Compound	Space group	Case	experimental value	Theory	V/N [A^3/atom]
orthorhombic MgAg2	Cmcm, orthorhombic	-	-	r²SCAN	17.6
tetragonal LaCoN3	P4mm, tetragonal	spin-restricted	-	r²SCAN	12.0
hexagonal AgNbS2	P6_3/mmc, hexagonal	-	-	r²SCAN+rVV10	18.9
trigonal SrLa2Te3	P-3m1, trigonal	-	-	r²SCAN+rVV10	34.9
orthorhombic CaTiO3	-	-	volume = 11.17 Å³/atom (298 K, diffraction)	r²SCAN+rVV10	11.1
rhombohedral Bi4Ru6O19	R3, rhombohedral	spin-restricted	-	r²SCAN	12.5
Ga2Se5	C2/m	-	-	r²SCAN	26.5
trigonal Sn2Sb2Se5	P-3m1, trigonal	-	-	r²SCAN+rVV10	27.0
orthorhombic CuSbSe	Pmn2_1, orthorhombic	-	-	r²SCAN	21.4
trigonal CsPbLaF6	P3, trigonal	-	-	PBE0	17.5
cubic Sr6In2N	Fm-3m, cubic	-	-	r²SCAN	34.5
cubic MoZn7	Fm-3m, cubic	-	-	r²SCAN	14.3
monoclinic LaBi3Te6	P2_1/m, monoclinic	-	-	r²SCAN+rVV10	35.8
monoclinic AlCrO3	C2/c, monoclinic	-	-	r²SCAN+U	10.8
rhombohedral NaOCN	R3m, rhombohedral	-	volume = 13.93 Å³/atom (diffraction)	r²SCAN	13.8
Sc5NiPb3	P63/mcm	-	-	r²SCAN	22.4
tetragonal LaFeB	I4/mmm, tetragonal	-	-	revTPSS	17.8
orthorhombic MgCd2Se3	Imm2, orthorhombic	-	-	r²SCAN	27.9
La3PbC	Pm-3m	-	-	r²SCAN	28.7
tetragonal Ce7ZrO16	P4/mmm, tetragonal	-	-	r²SCAN	13.1
tetragonal Li3Ag2	P4/mmm, tetragonal	-	-	r²SCAN+rVV10	16.1
orthorhombic Ca3MnN3	Cmcm, orthorhombic	-	-	r²SCAN	15.2
trigonal InSn2Te3	P-3m1, trigonal	-	-	optB86b-vdW	31.4
orthorhombic Ag3AsS4	Pmn2_1, orthorhombic	-	volume = 22.33 Å³/atom (diffraction)	r²SCAN+rVV10	21.8